DFT results

WMo3C4 [P-6m2] was studied in DFT-PBEsol, where its bulk modulus equals 382 GPa. Within PET-OMAD-S (machine-learned potential), InGaSe2 [R3m] is found to have a bulk modulus of 46 GPa. Within PET-OMAD-S (machine-learned potential), A15 Nb$_3$Sb (at 2 GPa) is found to have a bulk modulus of 174 GPa. Within DFT-PBEsol, Ni$_2$CuMo [I$\bar{4}$m2] is found to have a bulk modulus of 238 GPa. Within DFT-HSE06, Zn$_2$AgNi$_2$Ca [P$\bar{3}$m1] is found to have a bulk modulus of 68 GPa. Al$_4$CuCo$_3$ [P4/mmm] was studied in SevenNet-0 (machine-learned potential), where its bulk modulus equals 152 GPa. EuAgMgCa [F$\bar{4}$3m] was studied in DFT-PBEsol (remark: not the ground state), where its bulk modulus equals 32 GPa. Within DFT-PBEsol, Pt$_2$Zr$_4$CN [P$\bar{3}$m1] is found to have a bulk modulus of 189 GPa. InAgGeTe$_4$ [I$\bar{4}$] was studied in PET-OMat-S (machine-learned potential), where its bulk modulus equals 21 GPa. Within MACE-MPA-0 (machine-learned potential), CuSeO$_3$ [P2$_1$/m] is found to have a bulk modulus of 77 GPa. Within DFT-PBEsol, MoZrN [P4/nmm] is found to have a bulk modulus of 263 GPa. Al$_2$CO [I$\bar{4}$2d] was studied in PET-OMat-S (machine-learned potential), where its bulk modulus equals 149 GPa. Within PET-OMat-S (machine-learned potential), VW$_4$NbC$_6$ [P$\bar{6}$m2] is found to have a bulk modulus of 342 GPa. Co$_3$HfB [Pm$\bar{3}$m] was studied in BEEF-vdW, where its bulk modulus equals 213 GPa. AlGaInBSb$_4$ [I$\bar{4}$] was studied in PET-OMAD-S (machine-learned potential), where its bulk modulus equals 57 GPa. ordered In$_{0.125}$Al$_{0.875}$As$_{0.625}$P$_{0.375}$ [R3m] was studied in PET-OMat-S+D3(BJ) (machine-learned potential), where its bulk modulus equals 75 GPa. Within BEEF-vdW, KLaSi2O6 [Fm-3m] is found to have a bulk modulus of 205 GPa. BaRhAsO6 [P312] was studied in optPBE-vdW, where its bulk modulus equals 97 GPa. Within PET-OMAD-S (machine-learned potential), Zn4SSe2Te [Pmm2] is found to have a bulk modulus of 61 GPa. Within DFT-PBEsol, Ta$_2$Nb$_5$ [R$\bar{3}$m] is found to have a bulk modulus of 189 GPa. Ti3W2Zn [Cmmm] was studied in MACE-MPA-0 (machine-learned potential), where its bulk modulus equals 133 GPa. AgPtCu [P4/nmm] was studied in EAM (force field) (remark: doubtful: it relaxed to a cell whose proportions differ from the given one's by over 8%), where its bulk modulus equals 142 GPa. Within PET-MAD-S 1.6 (machine-learned potential), FrAg3S2 [P-3m1] (remark: doubtful: it relaxed to a cell whose proportions differ from the given one's by over 8%) is found to have a bulk modulus of 15 GPa. LiAlI4 [I-4] was studied in DFT-PBEsol, where its bulk modulus equals 6 GPa. Within DFT-PBEsol, AlLi$_3$P$_2$ [Ibam] is found to have a bulk modulus of 42 GPa. SbAsO$_4$ [I4$_1$/a] was studied in DFT (LDA) (remark: doubtful: the cell is unstable against strain in DFT), where its bulk modulus equals 146 GPa. Pb$_2$ZnBeSbPAs$_2$ [P1] was studied in PET-MAD-S 1.6 (machine-learned potential), where its bulk modulus equals 56 GPa. Within DFT-r2SCAN, MgNi2O3 [C2/m] is found to have a bulk modulus of 199 GPa. InHgRbF$_6$ [P312] was studied in DFT-PBEsol, where its bulk modulus equals 26 GPa. TiNbSi$_2$ [Pmn2$_1$] was studied in PET-MAD-S 1.6 (machine-learned potential), where its bulk modulus equals 162 GPa. Within PET-OMat-S (machine-learned potential), Cd$_2$MgSSe$_2$ [P3m1] is found to have a bulk modulus of 63 GPa. AlAs was studied in PET-OMAD-S (machine-learned potential), where its bulk modulus equals 67 GPa. In the lab, it shows a bulk modulus of 74 GPa (X-ray diffraction in a diamond anvil cell).